* Cd$_2$CuGaTe$_4$ (I-42m): r2SCAN+rVV10 energy of formation -0.39 eV/atom
* CCuLi$_2$NaO$_7$P (P2$_1$/m): r2SCAN+U energy of formation -2.06 eV/atom
* In$_2$NTi$_2$ (P-3m1): r2SCAN energy of formation -0.84 eV/atom
* CdS$_4$Zn$_3$ (P-43m): HSE06 energy of formation -0.91 eV/atom
* V3GaN (Cmcm), no spin: r2SCAN energy of formation -0.77 eV/atom
* AlMnPt (P6$_3$/mmc): r2SCAN energy of formation -0.83 eV/atom
* BeCl$_4$Na$_2$ (Pnma): r2SCAN energy of formation -1.93 eV/atom; vs experiment: BeCl4Na2 (phase not stated): formation enthalpy -1324.2 kJ/mol (298 K)
* MgO$_{10}$V$_4$ (P-1): r2SCAN+U energy of formation -2.46 eV/atom
* CCs$_2$FKO$_3$ (C2): r2SCAN energy of formation -2.12 eV/atom
* Pd(AsF6)2 (P-1): r2SCAN+rVV10 energy of formation -2.14 eV/atom
* Ba2SrO3 (Immm): r2SCAN energy of formation -2.82 eV/atom
* CaO$_6$SnTi$_2$ (Pmm2): r2SCAN energy of formation -2.96 eV/atom
* SnSr$_2$ (Pnma): HSE06 energy of formation -0.69 eV/atom
* Co$_5$GaMn$_4$ (R-3m): r2SCAN energy of formation -0.16 eV/atom
* Ba$_2$Bi$_2$O$_2$Te$_3$ (C2/m): r2SCAN+rVV10 energy of formation -1.58 eV/atom
* Hf$_3$N$_4$Zr (P6$_3$/mmc): r2SCAN energy of formation -1.91 eV/atom
* Ba2CoO4 (P21/c): r2SCAN+U energy of formation -2.26 eV/atom
* SnTe$_4$Zr (P2/m): r2SCAN energy of formation -0.56 eV/atom
* N$_2$TeTh$_2$ (I4/mmm): r2SCAN energy of formation -2.08 eV/atom
* AlGe$_6$SiTi$_4$ (I-4m2): r2SCAN energy of formation -0.46 eV/atom
* MgZn2S3 (Cmc21): r2SCAN+rVV10 energy of formation -1.19 eV/atom
* Ti$_2$O(PO$_4$)$_2$·2H$_2$O (P-1): r2SCAN+rVV10 energy of formation -2.33 eV/atom
* Cu$_2$FeO$_4$ (Imma): r2SCAN+U+rVV10 energy of formation -0.97 eV/atom
* B$_3$NbTi (Cmcm): r2SCAN energy of formation -0.99 eV/atom
* HfO$_4$V (C2/m): r2SCAN energy of formation -3.16 eV/atom
* Cs$_2$F$_5$V (P4/mmm): r2SCAN+U energy of formation -3.20 eV/atom
* Fe$_{14}$GeZn (Cmmm): r2SCAN energy of formation -0.01 eV/atom
* AsCu$_3$Se$_4$ (Pmn2$_1$): r2SCAN energy of formation -0.19 eV/atom; vs experiment: AsCu3Se4 (I-42m): formation enthalpy -146.3 kJ/mol (powder, 298 K, EMF)
* AlTi4Se4S4 (F-43m): r2SCAN energy of formation -1.41 eV/atom
* Cd$_5$SeTe$_4$ (P3m1): r2SCAN+rVV10 energy of formation -0.55 eV/atom
* VO(OH)2 (C2/c): r2SCAN+U+rVV10 energy of formation -1.78 eV/atom
* CoInSn (Pnma): r2SCAN energy of formation 0.08 eV/atom